Simulation summary

[PBE] sudburyite (PdSb): lattice constant a = 4.137 Å, lattice constant c = 5.691 Å, density = 8.983 g/cm³, mean distance to the nearest neighbour = 2.780 Å, shortest distance from Sb to its first shell of neighbours = 2.780 Å, longest distance from Sb to its first shell of neighbours = 2.780 Å; vs observed: a = 4.077, c = 5.593 Å (powder XRD), density = 9.37 g/cm³ (sudburyite)
[PBEsol] ThB12 (Fm-3m), at 2.5 GPa (remark: without LO-TO splitting): highest zone-center phonon frequency = 983 cm-1
[PBE+D3(BJ)] body-centered tetragonal ZnO: calculated smallest direct gap = 0.900 eV; vs observed: ZnO (P63mc): band gap = 3.2 eV (bulk)
[mBJ] rhombohedral Al4C3 (R-3m): calculated smallest direct gap = 2.705 eV